Benchmark for zircon-type LuVO4 (I41/amd)

Lattice constant a: calculated: r²SCAN+rVV10 6.991 Å; GGA-PBE 7.093 Å; rVV10 7.09 Å; HSE06 hybrid DFT 7.036 Å; rev-vdW-DF2 7.048 Å; HSEsol 6.974 Å; PBE+U 7.064 Å; BLYP 7.148 Å; GGA-PBEsol 7.017 Å; r2SCAN meta-GGA 7.016 Å; HSE06+D3 6.98 Å; DFT-LDA 6.929 Å; revPBE+D3 7.045 Å; PBE0 7.035 Å | experiment: 7.027 Å (295 K, powder XRD); 7.024 Å (zircon-type, single crystal, 296 K, single-crystal X-ray diffraction)
Pressure slope of the gap: calculated: r2SCAN meta-GGA 7.1 meV/GPa | experiment: 18.9 meV/GPa (by optical absorption, on a single crystal)
Band gap: calculated: r2SCAN meta-GGA 3.32 eV; GGA-PBE 2.90 eV; mBJ 3.78 eV; AM05 2.90 eV; HISS+SOC 5.30 eV; B3LYP, on the r²SCAN structure 4.76 eV; DFT-LDA 2.92 eV; RPBE 2.91 eV; DD-r²SCANH 5.43 eV; G₀W₀@r²SCAN, by G0W0, as the ionisation rates use it 5.28 eV; GGA-PBEsol 2.88 eV; HSE06 hybrid DFT 4.48 eV; GW (G₀W₀@r²SCAN) 5.12 eV; HSE03 4.20 eV | experiment: 3.76 eV (optical gap, at an unstated temperature, by optical absorption, on a single crystal); 3.8 eV (single crystal); 3.79 eV (normal-incidence reflectance maximum)
Density: calculated: r²SCAN+rVV10 6.35 g/cm³; HSEsol 6.43 g/cm³; r2SCAN meta-GGA 6.29 g/cm³; r²SCANh 6.32 g/cm³; GGA-PBE 6.119 g/cm³; r²SCAN+U 6.29 g/cm³; r²SCAN+D4 6.34 g/cm³; GGA-PBEsol 6.32 g/cm³; HSE06 hybrid DFT 6.26 g/cm³; HSE06+D3 6.4 g/cm³ | experiment: 6.266 g/cm³ (zircon-type, single crystal, 296 K, X-ray density, single-crystal X-ray diffraction); 6.23 g/cm³ (zircon type)
Thermal expansion at 300 K: calculated: r2SCAN meta-GGA 3.9 10⁻⁶/K; PET-OMAD-S (machine-learned potential) 0.703 10⁻⁶/K; GGA-PBEsol 3.861 10⁻⁶/K; r²SCAN, quasi-harmonic to first order 3.8 10⁻⁶/K | experiment: 6.34 10⁻⁶/K (zircon, 298 to 1273 K, average over axes, high-temperature XRD)
Bulk modulus: calculated: HSE06 hybrid DFT 146.1 GPa; r²SCAN+U 151 GPa; r²SCAN+D4 153 GPa; r²SCAN+rVV10 156 GPa; PET-MAD-S 1.6+D3(BJ) (machine-learned potential) 141.1 GPa; PET-OMAD-S (machine-learned potential) 111.4 GPa; r2SCAN meta-GGA 151 GPa; GGA-PBEsol 147.2 GPa | experiment: 147 GPa (powder, high-pressure X-ray diffraction in methanol-ethanol)
Lattice constant c: calculated: r2SCAN meta-GGA 6.215 Å; r²SCANh 6.205 Å; GGA-PBE 6.257 Å; DFT-LDA 6.114 Å; HSEsol 6.157 Å; optB86b-vdW 6.225 Å; GGA-PBEsol 6.18 Å; MS2 6.195 Å; optB88-vdW 6.252 Å; rVV10 6.296 Å; revPBE+D3 6.249 Å; HSE06 hybrid DFT 6.21 Å; vdW-DF2 6.386 Å; PBE0 6.209 Å | experiment: 6.21 Å (ZrSiO4 type)
Lattice thermal conductivity at 300 K: calculated: GGA-PBEsol 6.468 W/(m K); Boltzmann equation in the hybrid HSE06 6.44 W/(m K); PET-MAD-S 1.6+D3(BJ) (machine-learned potential) 6.744 W/(m K); Boltzmann equation in PET-MAD, on a structure that the potential relaxed and DFT didn't, by the Boltzmann equation in a learned potential 6.58 W/(m K); Boltzmann equation in PBEsol 6.13 W/(m K); Boltzmann equation in r²SCAN+U 6.8 W/(m K); Boltzmann equation in r²SCAN 6.84 W/(m K); r2SCAN meta-GGA 7.163 W/(m K); Boltzmann equation in the hybrid HSE06, by the Boltzmann equation in HSE06 6.44 W/(m K); PET-OMAD-S (machine-learned potential) 3.146 W/(m K) | experiment: 7.96 W/(m K) (thermal conductivity, zircon type, along a); 8 W/(m K) (thermal conductivity, single crystal, along c, undoped, approximate literature average); 7.5 W/(m K) (thermal conductivity, single crystal, along a, undoped, approximate literature average)
Volume: calculated: GGA-PBE 13.11 Å³/atom; SevenNet-0 (machine-learned potential) 13.08 Å³/atom; revPBE+D3 12.92 Å³/atom; vdW-DF3-opt2 12.83 Å³/atom; r²SCANh 12.7 Å³/atom; GGA-PBEsol 12.7 Å³/atom; r2SCAN meta-GGA 12.75 Å³/atom; SevenNet-0+D3(BJ) (machine-learned potential) 12.84 Å³/atom; HSE06 hybrid DFT 12.81 Å³/atom; PBE0 12.8 Å³/atom; B3LYP 13.11 Å³/atom; optB86b-vdW 12.85 Å³/atom; PBEsol+U 12.77 Å³/atom; DFT-LDA 12.2 Å³/atom | experiment: 12.80 Å³/atom (298 K, diffraction)
Highest zone-center phonon (calculated without LO-TO splitting): calculated: GGA-PBE 883 cm⁻¹; vdW-DF-cx 904 cm⁻¹; DFT-LDA 929 cm⁻¹; LAK 919 cm⁻¹; optB86b-vdW 900 cm⁻¹; r²SCANh 942 cm⁻¹; PBEsol, harmonic, on the crystal relaxed again in that 906 cm⁻¹; optB88-vdW 890 cm⁻¹; vdW-DF2 857 cm⁻¹; PBE+D3 898 cm⁻¹; r2SCAN meta-GGA 922.5 cm⁻¹; rev-vdW-DF2 891 cm⁻¹; GGA-PBEsol 905.6 cm⁻¹; r²SCAN, harmonic 922 cm⁻¹ | experiment: 900 cm⁻¹ (single crystal, polarized micro-Raman spectroscopy)